Computed values

Task: estimate the DFT-PBEsol result for neutral interstitial Zr in TlCuZrN2 (space group #115) (simulation box of 40 atoms).
Answer: largest shift of a host atom 0.818 Å

Q: What does HSEsol give for Hf substituting for La in LaN3O6 (space group R3m) (1 in 5)?
A: The theoretical widest gap near the Fermi level is 3.607 eV, the theoretical gap between filled and empty levels is 0.000 eV, the net spin moment of the cell is 1 μB and the largest spin moment on one atom is 0.048 μB.

Q: What does PET-MAD-S 1.6 (machine-learned potential) give for CaCuP (space group #194)?
A: The energy of formation is -1.00 eV/atom.

Task: estimate the DFT-PBEsol result for a neutral Ga vacancy (site 2 of 2) in defect chalcopyrite HgGa2Se4 (space group I-4) (35-atom cell).
Answer: mean outward shift of the defect site's first shell of neighbours -0.589 Å and largest shift of a host atom 0.823 Å

Q: What does PET-OMAD-S (machine-learned potential) give for the (101) surface of NiO (space group P42/mmc) (12.1 Å film)?
A: The surface energy is 1.18 J/m2.

Task: estimate the DFT (LDA) result for Ga2Al2GeO8 (space group #12).
Answer: hole mass (harmonic mean over directions) 2.689 m_e

Task: estimate the DFT-PBEsol result for a (010) slab of GaAlAs2 (space group #8) (10.1 Å thick film).
Answer: mean distance to the nearest neighbour 2.447 Å, distance between the film's outermost nuclei 8.532 Å and shortest distance between two atoms 2.425 Å

Task: estimate the DFT-PBE result for a (101)-oriented film of Al2Cu (approximately 10 Å thick).
Answer: work function 4.52 eV

Q: What does DFT-PBEsol give for a (001) slab of Al4GeO8 (space group #12) (22.9 Å thick film)?
A: The theoretical smallest direct gap is 1.781 eV.

Q: What does DFT-PBEsol give for WMoO6 (space group Imma)?
A: The volume is 13.9 Å³/atom.

Task: estimate the MACE-MPA-0 (machine-learned potential) result for a neutral Ta vacancy in TiNb2TaC4 (space group P2/m) (32-atom cell, from the pure elements).
Answer: defect formation energy 5.49 eV

Q: What does DFT-PBE give for a (11-20) slab of PbSb2O6-type SrSb2O6 (5.4 Å thick film)?
A: The ionization energy is 6.56 eV.

Q: What does DFT-PBE give for a (100) slab of Li2LuCl5 (space group #87) (8.1 Å thick film)?
A: The electron affinity is 3.83 eV.

Q: What does PBE+D3(BJ)+U give for a (10-10) slab of B4 ZnO (5.6 Å thick film) (remark: doubtful: it includes the strain energy of another functional's geometry)?
A: The surface energy is 1.14 J/m2.

Q: What does DFT-PBE give for CsKSn4Cl10 (space group #97) (remark: doubtful)?
A: The mean electron mass is 0.54 m_e.

In the lab, YSb (Fm-3m) shows a volume of 29.28 Å³/atom (diffraction).
Task: estimate the SevenNet-0 (machine-learned potential) result for rock-salt YSb.
Answer: volume 30.1 Å³/atom

In the lab, CdTe (zinc blende, F-43m) shows an electron affinity of 4.28 eV (300 K).
Q: What does DFT-PBEsol give for the (11-20) surface of wurtzite CdTe (space group P63mc) (6.9 Å film)?
A: The electron affinity is 3.63 eV.

Task: estimate the MACE-MPA-0 (machine-learned potential) result for TaSiC2 (space group #160).
Answer: volume 12.4 Å³/atom

Q: What does DFT (r2SCAN) give for a (100) slab of HfZrSi2 (space group #11) (15.9 Å thick film)?
A: The work function is 3.54 eV.

Q: What does CHGNet 0.3.0 (machine-learned potential) give for the (010) surface of H-LaBO3 (space group P21/m) (10.3 Å film)?
A: The surface energy is 0.77 J/m2.

Task: estimate the DFT-PBE result for the (11-20) surface of TiNbAlC (space group P-6m2) (6.2 Å film).
Answer: work function 3.41 eV

Task: estimate the revTPSS result for Si on the As site in CaAs2O6 (space group #162) (1-in-6 replacement).
Answer: net spin moment of the cell 1 μB and largest spin moment on one atom 0.110 μB

Task: estimate the PBE+D3(BJ) result for a neutral Br-site vacancy (next to 1 Ge) in Cs2Ge2Br3I3 (space group #8) (simulation box of 30 atoms) (remark: doubtful).
Answer: net spin moment of the cell 0.328 μB and largest spin moment on one atom 0.119 μB

Q: What does DFT-PBE give for a (11-20) slab of Ga5PAs4 (space group #160) (4.0 Å thick film)?
A: The surface energy is 0.45 J/m2.

Task: estimate the optB88-vdW result for a (100) slab of Pt2GeSi (space group #31) (5.5 Å thick film).
Answer: work function 5.01 eV

Q: What does DFT-PBE give for a (11-20) slab of CdHg2S3 (space group #156) (4.2 Å thick film)?
A: The theoretical smallest direct gap is 1.471 eV.

Q: What does DFT-PBEsol give for Mo substituting for Hf (site 2 of 3) in HfTaCN (space group P1) (1 in 6)?
A: The substitution energy is 2.09 eV.

Q: What does DFT-PBEsol give for a (100) slab of HfTiO4 (space group #119) (7.8 Å thick film)?
A: The theoretical smallest direct gap is 3.311 eV.

Task: estimate the DFT-PBE result for a (001) slab of tetragonal Cs2AgF4 (14.8 Å thick film).
Answer: surface energy 0.07 J/m2

Q: What does vdW-DF-cx give for Ge4SnSiN8 (space group #6)?
A: The mean electron mass is 0.26 m_e.

Q: What does r2SCAN+D4 give for a (100) slab of HgZn4Se4Te (space group #44) (6.3 Å thick film)?
A: The electron affinity is 4.06 eV.

Task: estimate the DFT (r2SCAN) result for a two-dimensional (2D) nanosheet of SnGeBi4Se8.
Answer: lattice constant a 4.105 Å, lattice constant b 7.109 Å and height between the outermost atoms 10.97 Å